Compound; Symmetry; Case; Theory; Result; experiment
CdPb5O6; -; sheet, +1% uniaxial strain in its plane, at right angles to a shortest lattice vector; PBEsol; "lattice constant a 4.225 Å; lattice constant b 11.60 Å; mean distance to the nearest neighbour 2.252 Å; height between the outermost atoms 2.499 Å; shortest distance from Pb to its first shell of neighbours 2.277 Å; longest distance from Pb to its first shell of neighbours 2.367 Å"; -
Cs₃Rb₃O₂Br₂; Fmmm; ε_biax = +1.5% in the (001) plane; PBE; "lattice constant a 11.33 Å; lattice constant b 11.66 Å; lattice constant c 11.72 Å; density 3.635 g/cm³; mean distance to the nearest neighbour 3.115 Å; shortest distance from Br to its first shell of neighbours 4.064 Å"; -
HfCo6Ge6; P6/mmm; -0.8% uniaxial strain along [1-100]; PBE; "lattice constant a 5.030 Å; lattice constant c 7.794 Å; density 9.364 g/cm³; mean distance to the nearest neighbour 2.455 Å; shortest distance from Co to its first shell of neighbours 2.424 Å; longest distance from Co to its first shell of neighbours 2.630 Å"; -
Ru₂IrNi; Pmm2; under uniaxial strain of +0.5% in the [100] direction; PBEsol; "lattice constant a 2.697 Å; lattice constant b 4.190 Å; lattice constant c 4.574 Å; density 14.55 g/cm³; mean distance to the nearest neighbour 2.574 Å; shortest distance from Ir to its first shell of neighbours 2.561 Å"; -
KAlMo₂O₈; P3̄m1; ε_biax = -2.4% in the (0001) plane; PBE; "lattice constant a 5.474 Å; lattice constant c 7.504 Å; density 3.292 g/cm³; mean distance to the nearest neighbour 1.874 Å; shortest distance from K to its first shell of neighbours 2.992 Å; longest distance from K to its first shell of neighbours 3.752 Å"; unstrained KAlMo2O8 (P-3m1): a = 5.545, c = 7.07 Å (X-ray diffraction), density = 3.4 g/cm³ (X-ray density)
RuCoNiSi₆; P3m1; ε_biax = +0.75% in the (0001) plane; LDA; "lattice constant a 3.824 Å; lattice constant c 9.407 Å; density 5.398 g/cm³; mean distance to the nearest neighbour 2.305 Å; shortest distance from Ru to its first shell of neighbours 2.367 Å; longest distance from Ru to its first shell of neighbours 2.473 Å"; -
tetragonal PbVO₃; -; ε_biax = +2.25% in the (001) plane; r2SCAN; "lattice constant a 3.876 Å; lattice constant c 4.498 Å; density 7.522 g/cm³; mean distance to the nearest neighbour 1.948 Å; shortest distance from O to its first shell of neighbours 1.656 Å; longest distance from O to its first shell of neighbours 2.005 Å"; unstrained PbVO3 (tetragonal perovskite, P4mm): a = 3.804, c = 4.677 Å (neutron powder diffraction)
Li3Bi; Fm-3m; at 2 GPa; PBEsol; "lattice constant a 6.515 Å; density 5.519 g/cm³; mean distance to the nearest neighbour 2.821 Å; mean distance from the Li site to its 8 nearest neighbours 2.821 Å"; Li3Bi (cubic, Fm-3m) at ambient pressure: a = 6.708 Å, density = 4.98 g/cm³
MnFe₂Pt; Pmm2; ε_biax = +3% in the (100) plane; PBE; "lattice constant a 2.943 Å; lattice constant b 4.285 Å; lattice constant c 8.591 Å; density 11.09 g/cm³; mean distance to the nearest neighbour 2.568 Å; shortest distance from Fe to its first shell of neighbours 2.510 Å"; -
AgSnF6; P-1; -; PBE; "lattice constant a 5.392 Å; lattice constant b 5.574 Å; lattice constant c 5.761 Å; density 4.307 g/cm³; mean distance to the nearest neighbour 2.012 Å"; a = 5.204, b = 5.253, c = 5.632 Å (powder, on the paper's own axes)
Ge₂VBiS₅; P3m1; external pressure of 3 GPa; rVV10; "lattice constant a 3.791 Å; lattice constant c 14.91 Å; density 5.059 g/cm³; mean distance to the nearest neighbour 2.604 Å; shortest distance from Ge to its first shell of neighbours 2.651 Å; longest distance from Ge to its first shell of neighbours 2.746 Å"; -
Ga₂AlN₂P; P3m1; ε_biax = +0.75% in the (0001) plane; PBE; "lattice constant a 3.424 Å; lattice constant c 16.83 Å; density 4.380 g/cm³; mean distance to the nearest neighbour 2.026 Å; shortest distance from Al to its first shell of neighbours 1.902 Å; longest distance from Al to its first shell of neighbours 2.032 Å"; -